At the r2SCAN+D3(BJ) level, TaMoS$_{2}$Se$_{2}$ (P-6m2) (+1.6% biaxial strain in the (0001) plane) shows a V/N of 20.4 Å³ per atom.

When unstrained Ca2Ta2O7 (Fd-3m) is measured, the volume is 12.67 Å³/atom (diffraction). According to PET-OMAD-S (machine-learned potential), calcium pyrotantalate (Ca$_{2}$Ta$_{2}$O$_{7}$) (Fd-3m) (-0.5% uniaxial strain along [110]) has a V/N of 12.8 Å³ per atom.

Measurements on unstrained SnKAs (P63mc) find a volume of 31.13 Å³/atom (diffraction). At the PET-MAD-S 1.6 (machine-learned potential) level, SnKAs (P6$_{3}$mc) (-1% biaxial strain in the (10-10) plane) shows a V/N of 31.0 Å³ per atom.

According to DFT-r2SCAN, NiPd4In (Cmmm) (at 6 GPa) has a V/N of 14.5 Å³ per atom.

At the MACE-MPA-0 (machine-learned potential) level, CoFe$_{6}$ (R-3m) (at 4.5 GPa) shows a V/N of 11.6 Å³ per atom.

According to DFT-r2SCAN, SnV$_{2}$O$_{6}$ (P-31m) (spins alternating (0001) planes) has a V/N of 10.4 Å³ per atom.

In experiments on NbS (P-6m2), the volume is 15.55 Å³/atom (diffraction). At the MACE-MPA-0 (machine-learned potential) level, NbS (I41md) shows a V/N of 15.5 Å³ per atom.

According to DFT-PBEsol, Fr$_{2}$Sb$_{3}$ (Fmmm) has a V/N of 48.7 Å³ per atom.

According to rev-vdW-DF2, SiCl$_{3}$At (Pmn2$_{1}$) has a V/N of 33.7 Å³ per atom.

According to DFT-r2SCAN, MoW (Fd-3m) has a V/N of 15.8 Å³ per atom.

In experiments on IrW (Pmma), the volume is 14.78 Å³/atom (diffraction). At the DFT-HSE06 level, B19 IrW shows a V/N of 14.7 Å³ per atom.

According to DFT-r2SCAN, Ir5Ni (Amm2) (at 8 GPa) has a V/N of 13.5 Å³ per atom.

In experiments on C34H42N6NiS4 (P-1) at ambient pressure, the volume is 10.96 Å³/atom (296 K, diffraction). According to DFT (LDA), C$_{34}$H$_{42}$N$_{6}$NiS$_{4}$ (P-1) (at 2 GPa) (remark: doubtful: the cell isn't fully relaxed) has a V/N of 8.2 Å³ per atom.

According to DFT-r2SCAN, Ga$_{2}$AlCu$_{4}$BS$_{8}$ (C2) (-1.5% biaxial strain in the (001) plane) has a V/N of 17.0 Å³ per atom.

At the r2SCAN+rVV10 level, Ru$_{2}$V$_{3}$ (C2/m) shows a V/N of 13.1 Å³ per atom.

According to DFT-PBEsol, Al$_{2}$Sr$_{2}$O$_{5}$ (Immm) has a V/N of 19.7 Å³ per atom.

At the PET-OMat-S (machine-learned potential) level, Ga$_{2}$CuIr$_{4}$Mn (P4/mmm) (remark: not the ground state) shows a V/N of 13.8 Å³ per atom.

According to DFT-PBEsol, RuP (Pnma) (at 4 GPa) has a V/N of 12.9 Å³ per atom.

At the DFT-r2SCAN level, In2Ga2PSb3 (P3m1) shows a V/N of 29.8 Å³ per atom.

At the TPSSh level, BiGaZn$_{2}$O$_{6}$ (R3) shows a V/N of 11.1 Å³ per atom.

According to DFT-r2SCAN, NiPd$_{2}$Si$_{4}$ (R-3m) has a V/N of 14.8 Å³ per atom.

At the DFT-HSE06 level, AlRb$_{3}$F$_{6}$ (I4/mmm) shows a V/N of 18.7 Å³ per atom.

At the DFT (LDA) level, C$_{18}$Cl$_{12}$ (C2/c) shows a V/N of 16.9 Å³ per atom.

At the DFT-r2SCAN level, InSnP (I4mm) shows a V/N of 23.5 Å³ per atom.